crystal  space group  case  functional  remark  theoretical band gap [eV]  lab value
WB  -  (100) film, about 10 Å thick, with V for the outermost W  DFT (PBEsol)  -  0.00  -
LaSeCl(1 0 0)  #62  7.5 Å film  hybrid DFT (HSE06)  -  2.53  -
La2Ir  P-3m1  (10-10) surface, 14.6 Å film  vdW-DF  -  0.00  -
Ca5Au4Ge(1 0 1)  #123  10.4 Å film  hybrid DFT (HSE06)  -  0.00  -
Ni3In  I4/mmm  -  hybrid DFT (HSE06)  -  0.00  Ni3In (P63/mmc): band gap = 0 eV (a metal, no gap)
Mg2HfZn3  #123  -  DFT (PBEsol)  -  0.00  -
HfCo2Al5(1 0 0)  #139  3.9 Å film  DFT (r2SCAN)  -  0.00  -
NdO2 (neodymium dioxide)  #12  (0 1 0) face, 6.0 Å film  DFT (PBEsol)  -  0.00  -
YNpSb2  #123  -  hybrid DFT (HSE06)  doubtful: the cell isn't fully relaxed  0.00  -
Ti2Ni2AlBi  I-42d  -  hybrid DFT (HSE06)  -  0.68  -
InGa3  #139  -  DFT (PBEsol)  -  0.00  -
CsCNSe(1 0 0)  #62  4.0 Å film  hybrid DFT (HSE06)  -  4.78  -
Sr2CoWO6 (strontium cobalt tungstate)  #87  (1 0 0) face, 5.5 Å film  HISS  not the ground state  4.85  -
Ti2WCo3Al3  #38  -  hybrid DFT (HSE06)  -  0.00  -
Sc5Ru4Au(1 1 0)  #123  6.8 Å film  hybrid DFT (HSE06)  -  0.00  -
NaCrSe2(11-20)  #160  9.3 Å film  PBEsol+U  -  0.00  -